## InCu3O2 in P2
HSE12 results
calculated min. direct gap: 0.170 eV

## MgHgTe2 in P3m1
DFT-PBEsol results
calculated min. direct gap: 0.263 eV

## Bi2OS2 in Cmc2_1
DFT-HSE06 results
calculated min. direct gap: 2.181 eV
lab value: Bi2OS2 (tetragonal layered, CeOBiS2 type, P4/nmm): band gap = 0.99 eV (powder, diffuse reflectance)

## Rb2PdH6 in Fm-3m, +1.6% axial strain along [110] at fixed cross-section
DFT-HSE06 results
calculated min. direct gap: 4.517 eV

## Li2ScTlS2Se2 in P1, -2.25% axial strain along [010] at fixed cross-section
r2SCAN+rVV10 results
calculated min. direct gap: 2.228 eV

## K2GaInO4 in P2/m
DFT-HSE06 results
calculated min. direct gap: 4.212 eV

## RbGaH4 in F-43m, -0.5% biaxial strain in the (111) plane
PBE0 results
calculated min. direct gap: 6.812 eV

## NaPSe2 in R-3m, same cell size and shape as NaAsSe2
WC results
calculated min. direct gap: 0.994 eV